Computed values

r2SCAN, with independent particles predicts that Sc4MgP4S [I4/mmm] has a k_film(365 nm) of 1.76 and a film n at 365 nm of 2.98.

Meep, on r2SCAN with the gap of HSE06 gives HfPdGe [F-43m, No. 216] an extinction ratio of the wire grid at 365 nm of 55.6 dB and a wire-grid transmission for the passed polarisation at 365 nm of 57 %.

Boltzmann equation in r2SCAN predicts that MnSiN2 [Pca21, No. 29] (remark: without scattering by spins) has a κph anisotropy ratio (max/min, 300 K, r2SCAN-BTE) of 1.13, a r2SCAN phonon thermal conductivity κph in the direction of poorest heat conduction at 300 K of 37.6 W m⁻¹ K⁻¹ and a Tr(κL)/3 at 300 K from DFT (r2SCAN) and the Boltzmann transport equation of 39.43 W m⁻¹ K⁻¹.

PBEsol gives InBi [P-6m2, No. 187] a V/N of 31.4 Å^3/atom. In experiments on InBi (P4/nmm), the volume is 29.88 Å³/atom (diffraction).

r2SCAN gives Pd2Ga(100) surface [Pnma, No. 62] a surface formation energy of 1.52 J m⁻².

r2SCAN predicts that HfTi3N5 [Cmcm, No. 63] has a formation energy of -1.81 eV atom⁻¹.

r2SCAN gives Sc3TiN3(31-1) surface [Cm, No. 8] a surface formation energy of 1.41 J m⁻².

HSE06 gives InSbS3 [P21/m, No. 11] a theoretical direct gap Eg^dir of 2.34 eV.

Boltzmann equation in r2SCAN+U gives LiNiO2 [C2/m, No. 12] (temperature: 300) (remark: without scattering by spins) an average lattice thermal conductivity at 300 K (r2SCAN+U) of 15.6 W m⁻¹ K⁻¹, a smallest principal value of the lattice thermal conductivity tensor at 300 K from the Boltzmann transport equation with r²SCAN+U of 5.67 W m⁻¹ K⁻¹ and a κL,max/κL,min at 300 K from the r²SCAN+U phonon BTE of 4.93.

r2SCAN gives Ba2La2Nd2Mg3HfTa2O18 [P21/c, No. 14] a formation energy of -3.44 eV atom⁻¹.

r2SCAN+rVV10 gives Bi2Hg4TaF12 [P1, No. 1] a V/N of 17.8 Å^3/atom.

HSE06+D3 predicts that wurtzite HgSe [P63mc, No. 186] (no spin) has a formation energy of -0.27 eV atom⁻¹. Experiment gives HgSe (F-43m) a formation enthalpy of -43.3 kJ/mol.